First-principles data

Task: estimate the PBEsol result for the (11-20) LaNi2Si surface (R-3m, rhombohedral) (6.0 Å film).
Answer: workfunction 3.7 eV

Q: What does vdW-DF-C09 give for an isolated sheet of 1T-Te2V (P-3m1, trigonal) (1 layer)?
A: The workfunction is 4.8 eV.
As measured, Te2V (P-3m1) has a work function of 4.7 eV (film, 1 layer, (001) face, 300 K, synchrotron photoemission).

Task: estimate the PBE result for a (001) slab of Al2Ti (about 12 Å thick).
Answer: workfunction 4.2 eV

Task: estimate the r2SCAN result for the (110) surface of L10 PdPt (P4/mmm) (9.7 Å film).
Answer: workfunction 5.4 eV

Q: What does PBEsol give for the (10-10) Al2NbRu4Ti surface (R-3m, rhombohedral) (6.2 Å film)?
A: The workfunction is 4.3 eV.

Q: What does PBEsol give for the (11-20) AlB2-type B2Sc surface (6.3 Å film)?
A: The workfunction is 3.9 eV.
In experiments on the (11-20) surface of B2Sc (P6/mmm), the work function is 5 eV (single crystal, (11-20) face, synchrotron X-ray photoemission).

Task: estimate the PBE result for the (10-10) Be2GaTi3 surface (P-3m1, trigonal) (7.3 Å film).
Answer: workfunction 3.8 eV

Task: estimate the PBE result for the (100) Ge2HfPt surface (Pmn21, orthorhombic) (5.7 Å film).
Answer: workfunction 4.5 eV

Q: What does RPBE+D3 give for the (100) Li2Sn5 surface (P4/mbm, tetragonal) (15.2 Å film)?
A: The workfunction is 3.6 eV.

Task: estimate the PBEsol result for the (11-20) CuPt-ordered AsGa2Sb surface (6.2 Å film).
Answer: workfunction 4.8 eV

Task: estimate the LDA result for the (001) Hf2N3Nb surface (Cmcm, orthorhombic) (4.5 Å film).
Answer: workfunction 2.8 eV

Task: estimate the PBE result for the (10-10) HfMoP surface (P-62m, hexagonal) (18.0 Å film).
Answer: workfunction 3.9 eV